DFT results

crystal, space group, method, result, experimental value
CaAu4Zn2Sn, R-3m, r2SCAN, field gradient Vzz (Ca) -0.25 ×10²¹ V/m²; field gradient's asymmetry (Ca) 0.00; quadrupole coupling size (Ca) 0.242 MHz; highest NQR line (Ca) 0.052 MHz; field gradient Vzz (Zn) 7.26 ×10²¹ V/m²; field gradient's asymmetry (Zn) 0.00, -
TaVSb4, Cm, r2SCAN, shear modulus 72.1 GPa; Young's modulus 171 GPa; Poisson ratio 0.19; density 9.11 g/cm³; hydrostatic bulk modulus 90.1 GPa; universal anisotropy index 0.45, -
tetragonal Ta2Cu, "I4/mcm, no. 140", r2SCAN, mean Bader charge (Ta) 0.58 e; mean Bader charge (Cu) -1.15 e, -
double perovskite yttrium nickel manganite, -, r2SCAN+U, site moments (Ni) 1.65 μB; site moments (Mn) 2.71 μB, "ordered moment 1.77 μB (for Ni, 10 K, neutron powder diffraction), ordered moment 3.12 μB (for Mn, 10 K, neutron powder diffraction)"
cubic Sr2GaTcO6, "Fm-3m, no. 225", r2SCAN, permittivity at 633 nm (ε1) 4.5; permittivity at 633 nm (ε2) 0.08, -
filled skutterudite PrOs4As12, -, r2SCAN, states at the Fermi level per eV per atom of its element (Pr 5d) 0.15; states at the Fermi level per eV per atom of its element (Os 5d) 0.86; states at the Fermi level per eV per atom of its element (As 4s) 0.011; states at the Fermi level per eV per atom of its element (As 4p) 0.37, -
orthorhombic KLiThS3, "Cmcm, no. 63", HSE06, calculated least direct gap 3.72 eV; calculated band gap with spin-orbit coupling 3.70 eV; calculated least direct gap with spin-orbit coupling 3.72 eV, -
rhombohedral SrNiZn2, "R-3m, no. 166", r2SCAN, reflectance (450 nm) 58 %; reflectance (550 nm) 59 %; reflectance (633 nm) 57 %; reflectance (650 nm) 58 %, -
SrRhSb, Pnma, r2SCAN, mean Bader charge (Sr) 1.33 e; mean Bader charge (Rh) -0.91 e; mean Bader charge (Sb) -0.43 e, -
rhombohedral Rb2USb3O12, "R-3m, no. 166", r2SCAN, "electrons per atom (filled shells, Rb 4p) 6.0; band centre from the Fermi level (filled shells, Rb 4p) -8.80 eV; electrons per atom (filled shells, U 6d) 1.7; band centre from the Fermi level (filled shells, U 6d) -3.36 eV; electrons per atom (filled shells, U 5f) 2.5; band centre from the Fermi level (filled shells, U 5f) -1.99 eV", -
Fe2RhAl4, P2/m, r2SCAN, Curie Weiss temperature 536 K, -
CsCr3Se3, P63/m, r2SCAN, energy above hull 0.0 meV/atom; cohesive energy 3.55 eV/atom; density 4.77 g/cm³, -
V12Ge3As, Pmmm, r2SCAN, mean Bader charge (V) 0.47 e; mean Bader charge (Ge) -1.39 e; mean Bader charge (As) -1.50 e, -
monoclinic LaAuS2, "C2/m, no. 12", HSE06, calculated band gap 2.29 eV, -
cubic DyTl3, "Pm-3m, no. 221", r2SCAN, nearest neighbours (Dy–Tl) 3.34 Å, -
monoclinic Pd5Zn2, "C2/c, no. 15", r2SCAN, mean Bader basin volume (Pd) 15.8 Å³; mean Bader basin volume (Zn) 11.1 Å³, -